DFT results

Stillinger-Weber (force field) predicts that ordered ZnSe₀.₂₅Te₀.₇₅ (space group R3m) has a shear modulus (VRH average) of 25.80 GPa, an isotropic Young's modulus in the Voigt–Reuss–Hill (VRH) scheme of 68.27 GPa, an elastic stiffness constant C11 of 103.1 GPa, an elastic stiffness constant C12 of 49.37 GPa, an elastic stiffness constant C13 of 43.04 GPa and an elastic stiffness constant C33 of 101.3 GPa.

rVV10 predicts that ordered W₀.₂₅Mo₀.₇₅Te₂ (space group P6̄m2) has a shear modulus (VRH average) of 27.05 GPa, an isotropic Young's modulus in the Voigt–Reuss–Hill (VRH) scheme of 66.30 GPa, an elastic stiffness constant C11 of 115.2 GPa, an elastic stiffness constant C12 of 30.06 GPa and an elastic stiffness constant C13 of 14.25 GPa.

PET-OMat-S (machine-learned potential) gives RuCu₂Al₆ (space group P3̄m1) a shear modulus (VRH average) of 35.83 GPa, an isotropic Young's modulus in the Voigt–Reuss–Hill (VRH) scheme of 96.04 GPa, an elastic stiffness constant C11 of 146.3 GPa, an elastic stiffness constant C12 of 78.65 GPa, an elastic stiffness constant C13 of 73.08 GPa and an elastic stiffness constant C33 of 160.4 GPa.

PET-MAD-S 1.6 (machine-learned potential) gives In₄NSb₃ (space group P4̄m2) a shear modulus (VRH average) of 21.66 GPa, an isotropic Young's modulus in the Voigt–Reuss–Hill (VRH) scheme of 57.47 GPa, an elastic stiffness constant C11 of 86.14 GPa, an elastic stiffness constant C12 of 36.33 GPa, an elastic stiffness constant C13 of 44.82 GPa and an elastic stiffness constant C33 of 73.50 GPa.

PBE+D3(BJ) gives Bi₂S₃ (bismuth sulfide) (space group R3̄m) (in the Bi₂Se₃ lattice) a shear modulus (VRH average) of 12.50 GPa, an isotropic Young's modulus in the Voigt–Reuss–Hill (VRH) scheme of 28.23 GPa, an elastic stiffness constant C11 of 69.96 GPa, an elastic stiffness constant C12 of 12.68 GPa and an elastic stiffness constant C13 of 1.85 GPa. In the lab, unstrained Bi2S3 (Pnma) shows a Young's modulus of 41.5 GPa.

MACE-MPA-0 (machine-learned potential) gives FeCoPtPd (space group Pmmm) a shear modulus (VRH average) of 93.00 GPa, an isotropic Young's modulus in the Voigt–Reuss–Hill (VRH) scheme of 241.1 GPa, a ν_H of 0.296, a longitudinal wave velocity of the polycrystalline aggregate of 5.064 km s⁻¹, a S-wave velocity of the polycrystalline material of 2.725 km s⁻¹ and a Θ_D (elastic) of 377.6 K.

MACE-MPA-0 (machine-learned potential) predicts that Fe₂Co₂PtNi (space group P4mm) has a shear modulus (VRH average) of 70.16 GPa, an isotropic Young's modulus in the Voigt–Reuss–Hill (VRH) scheme of 188.3 GPa, an elastic stiffness constant C11 of 232.6 GPa, an elastic stiffness constant C12 of 165.2 GPa, an elastic stiffness constant C13 of 189.9 GPa and an elastic stiffness constant C33 of 249.8 GPa.

GGA-PBE gives omeiite (OsAs₂) a shear modulus (VRH average) of 119.8 GPa and an isotropic Young's modulus in the Voigt–Reuss–Hill (VRH) scheme of 289.6 GPa.

GGA-PBE predicts that Cu₂ScAlO₄ (space group C2/m) has a shear modulus (VRH average) of 57.43 GPa, an isotropic Young's modulus in the Voigt–Reuss–Hill (VRH) scheme of 152.4 GPa, a ν_H of 0.327, a longitudinal wave velocity of the polycrystalline aggregate of 6.916 km s⁻¹ and a S-wave velocity of the polycrystalline material of 3.509 km s⁻¹.

PET-MAD-S 1.6 (machine-learned potential) predicts that ordered Mg₃As₁.₅P₀.₅ (space group R3̄m) has a shear modulus (VRH average) of 39.26 GPa, an isotropic Young's modulus in the Voigt–Reuss–Hill (VRH) scheme of 95.21 GPa, an elastic stiffness constant C11 of 103.9 GPa, an elastic stiffness constant C12 of 30.18 GPa, an elastic stiffness constant C13 of 27.94 GPa and an elastic stiffness constant C33 of 117.4 GPa.

PET-OMat-S (machine-learned potential) gives defect chalcopyrite mercury thiogallate a shear modulus (VRH average) of 21.74 GPa, an isotropic Young's modulus in the Voigt–Reuss–Hill (VRH) scheme of 54.43 GPa, an elastic stiffness constant C11 of 54.14 GPa, an elastic stiffness constant C12 of 25.34 GPa, an elastic stiffness constant C13 of 28.79 GPa and an elastic stiffness constant C33 of 55.05 GPa.

PET-OMat-S (machine-learned potential) predicts that MnCoB₂ (space group I4̄m2) has a shear modulus (VRH average) of 144.5 GPa, an isotropic Young's modulus in the Voigt–Reuss–Hill (VRH) scheme of 369.9 GPa, an elastic stiffness constant C11 of 386.3 GPa, an elastic stiffness constant C12 of 248.9 GPa, an elastic stiffness constant C13 of 178.9 GPa and an elastic stiffness constant C33 of 545.1 GPa.

SevenNet-l3i5 (machine-learned potential) gives BaPbSn₂O₆ (space group P4/mmm) a shear modulus (VRH average) of 83.78 GPa, an isotropic Young's modulus in the Voigt–Reuss–Hill (VRH) scheme of 209.7 GPa, an elastic stiffness constant C11 of 255.9 GPa, an elastic stiffness constant C12 of 84.64 GPa, an elastic stiffness constant C13 of 80.18 GPa and an elastic stiffness constant C33 of 262.5 GPa.

PET-OMat-S (machine-learned potential) predicts that NbMoN₂ (space group P3̄m1) has a shear modulus (VRH average) of 192.4 GPa, an isotropic Young's modulus in the Voigt–Reuss–Hill (VRH) scheme of 480.8 GPa, an elastic stiffness constant C11 of 491.0 GPa, an elastic stiffness constant C12 of 201.8 GPa, an elastic stiffness constant C13 of 205.1 GPa and an elastic stiffness constant C33 of 712.1 GPa.

PET-MAD-S 1.6+D3(BJ) (machine-learned potential) predicts that Li₂ScBiS₄ (space group C2/m) has a shear modulus (VRH average) of 33.39 GPa, an isotropic Young's modulus in the Voigt–Reuss–Hill (VRH) scheme of 82.17 GPa, a ν_H of 0.231, a longitudinal wave velocity of the polycrystalline aggregate of 4.722 km s⁻¹, a S-wave velocity of the polycrystalline material of 2.794 km s⁻¹ and a Θ_D (elastic) of 344.0 K.

MACE-MPA-0 (machine-learned potential) gives MgCu2ZnO4 (space group Pmmm) a shear modulus (VRH average) of 47.92 GPa, an isotropic Young's modulus in the Voigt–Reuss–Hill (VRH) scheme of 131.5 GPa, a ν_H of 0.372, a longitudinal wave velocity of the polycrystalline aggregate of 6.267 km s⁻¹, a S-wave velocity of the polycrystalline material of 2.828 km s⁻¹ and a Θ_D (elastic) of 444.8 K.

PET-OMat-S (machine-learned potential) predicts that Pb₂CGe (space group R3m) has a shear modulus (VRH average) of 16.14 GPa, an isotropic Young's modulus in the Voigt–Reuss–Hill (VRH) scheme of 43.27 GPa, an elastic stiffness constant C11 of 63.23 GPa, an elastic stiffness constant C12 of 32.79 GPa, an elastic stiffness constant C13 of 36.20 GPa and an elastic stiffness constant C33 of 72.03 GPa.

rigid-ion Morse (force field) gives Sr3ZrTi2O9 (space group P4/mmm) a shear modulus (VRH average) of 101.4 GPa, an isotropic Young's modulus in the Voigt–Reuss–Hill (VRH) scheme of 254.5 GPa, an elastic stiffness constant C11 of 313.6 GPa, an elastic stiffness constant C12 of 96.36 GPa, an elastic stiffness constant C13 of 105.4 GPa and an elastic stiffness constant C33 of 312.7 GPa.

GGA-PBEsol gives KNaGeF₆ (space group F4̄3m) a shear modulus (VRH average) of 18.90 GPa, an isotropic Young's modulus in the Voigt–Reuss–Hill (VRH) scheme of 48.17 GPa, an elastic stiffness constant C11 of 72.06 GPa, an elastic stiffness constant C12 of 17.37 GPa and an elastic stiffness constant C44 of 14.70 GPa.

PET-OMAD-S (machine-learned potential) gives Cd8S3Se5 (space group P2/m) a shear modulus (VRH average) of 32.14 GPa, an isotropic Young's modulus in the Voigt–Reuss–Hill (VRH) scheme of 84.12 GPa, a ν_H of 0.309, a longitudinal wave velocity of the polycrystalline aggregate of 4.148 km s⁻¹, a S-wave velocity of the polycrystalline material of 2.182 km s⁻¹ and a Θ_D (elastic) of 261.8 K.

PET-OMat-S (machine-learned potential) predicts that CsPbClI₂ (space group Pmmm) has a shear modulus (VRH average) of 4.02 GPa, an isotropic Young's modulus in the Voigt–Reuss–Hill (VRH) scheme of 11.03 GPa, a ν_H of 0.373, a longitudinal wave velocity of the polycrystalline aggregate of 2.083 km s⁻¹, a S-wave velocity of the polycrystalline material of 0.938 km s⁻¹ and a Θ_D (elastic) of 88.05 K.

MACE-MPA-0 (machine-learned potential) predicts that ordered Sn₀.₅Si₀.₅O₂ (space group P2₁) has a shear modulus (VRH average) of 29.38 GPa, an isotropic Young's modulus in the Voigt–Reuss–Hill (VRH) scheme of 67.24 GPa, a ν_H of 0.144, a longitudinal wave velocity of the polycrystalline aggregate of 4.366 km s⁻¹, a S-wave velocity of the polycrystalline material of 2.814 km s⁻¹ and a Θ_D (elastic) of 367.1 K.

GGA-PBEsol predicts that zinc-blende gallium nitride (space group F4̄3m) has a shear modulus (VRH average) of 106.6 GPa, an isotropic Young's modulus in the Voigt–Reuss–Hill (VRH) scheme of 269.0 GPa, an elastic stiffness constant C11 of 271.1 GPa, an elastic stiffness constant C12 of 146.9 GPa and an elastic stiffness constant C44 of 153.0 GPa. In experiments on GaN (F-43m), the C11 is 285 GPa (4.7 K, picosecond acoustics). In experiments on GaN (F-43m), the Young's modulus is 293 GPa (film, Berkovich nanoindentation), the C12 is 149 GPa (film, 515 nm, 295 K, surface Brillouin scattering) and the C44 is 157.7 GPa (film, 515 nm, 295 K, surface Brillouin scattering). In experiments on GaN (P63mc), the shear modulus is 123 GPa (isotropic average of measured elastic constants).

SevenNet-l3i5 (machine-learned potential) predicts that Al₃InSb₂As₂ (space group Pmm2) has a shear modulus (VRH average) of 20.25 GPa, an isotropic Young's modulus in the Voigt–Reuss–Hill (VRH) scheme of 53.93 GPa, a ν_H of 0.332, a H_V (empirical estimate) of 3.058 GPa, a longitudinal wave velocity of the polycrystalline aggregate of 4.330 km s⁻¹ and a S-wave velocity of the polycrystalline material of 2.174 km s⁻¹.

SevenNet-l3i5 (machine-learned potential) predicts that bcc ruthenium (remark: doubtful: the cell is unstable against strain in DFT) has a shear modulus (VRH average) of 43.46 GPa, an isotropic Young's modulus in the Voigt–Reuss–Hill (VRH) scheme of 123.8 GPa, an elastic stiffness constant C11 of 276.0 GPa, an elastic stiffness constant C12 of 273.7 GPa and an elastic stiffness constant C44 of 139.2 GPa. As measured, Ru (P63/mmc) has a shear modulus of 168.6 GPa and a Young's modulus of 410 GPa (293 K).

PET-OMat-S (machine-learned potential) gives NdSn2Pb (space group P4/mmm) a shear modulus (VRH average) of 13.35 GPa, an isotropic Young's modulus in the Voigt–Reuss–Hill (VRH) scheme of 36.77 GPa, an elastic stiffness constant C11 of 60.76 GPa, an elastic stiffness constant C12 of 41.65 GPa, an elastic stiffness constant C13 of 45.71 GPa and an elastic stiffness constant C33 of 60.73 GPa.

GFN1-xTB (tight binding) predicts that ordered InP₀.₅As₀.₅ (space group P4̄m2) has a shear modulus (VRH average) of 18.89 GPa, an isotropic Young's modulus in the Voigt–Reuss–Hill (VRH) scheme of 51.32 GPa, an elastic stiffness constant C11 of 90.83 GPa, an elastic stiffness constant C12 of 39.17 GPa, an elastic stiffness constant C13 of 51.42 GPa and an elastic stiffness constant C33 of 77.10 GPa.

SevenNet-0 (machine-learned potential) predicts that Fe₂CoPdNi₄ (space group Pmmm) has a shear modulus (VRH average) of 47.53 GPa, an isotropic Young's modulus in the Voigt–Reuss–Hill (VRH) scheme of 129.8 GPa, a ν_H of 0.366, a longitudinal wave velocity of the polycrystalline aggregate of 4.979 km s⁻¹, a S-wave velocity of the polycrystalline material of 2.288 km s⁻¹ and a Θ_D (elastic) of 338.1 K.

MACE-MPA-0 (machine-learned potential) gives BaLaBi (space group I4/mmm) a shear modulus (VRH average) of 15.11 GPa, an isotropic Young's modulus in the Voigt–Reuss–Hill (VRH) scheme of 38.06 GPa, an elastic stiffness constant C11 of 41.33 GPa, an elastic stiffness constant C12 of 16.88 GPa, an elastic stiffness constant C13 of 17.19 GPa and an elastic stiffness constant C33 of 53.39 GPa.

MACE-MPA-0 (machine-learned potential) predicts that Na₂SnO₃ (sodium stannate) (space group Cmcm) has a shear modulus (VRH average) of 24.02 GPa, an isotropic Young's modulus in the Voigt–Reuss–Hill (VRH) scheme of 62.58 GPa, a ν_H of 0.303, a longitudinal wave velocity of the polycrystalline aggregate of 4.711 km s⁻¹, a S-wave velocity of the polycrystalline material of 2.506 km s⁻¹ and a Θ_D (elastic) of 335.1 K.

GGA-PBEsol predicts that In₃AsSb₂ (space group P3m1) (remark: doubtful) has a shear modulus (VRH average) of 21.43 GPa, an isotropic Young's modulus in the Voigt–Reuss–Hill (VRH) scheme of 55.61 GPa, an elastic stiffness constant C11 of 76.86 GPa, an elastic stiffness constant C12 of 33.51 GPa, an elastic stiffness constant C13 of 25.06 GPa and an elastic stiffness constant C33 of 91.04 GPa.

PET-OMAD-S (machine-learned potential) gives KN₃ (potassium azide) (space group P4/mmm) a shear modulus (VRH average) of 5.71 GPa, an isotropic Young's modulus in the Voigt–Reuss–Hill (VRH) scheme of 15.80 GPa, an elastic stiffness constant C11 of 36.91 GPa, an elastic stiffness constant C12 of 6.73 GPa, an elastic stiffness constant C13 of 11.74 GPa and an elastic stiffness constant C33 of 87.15 GPa.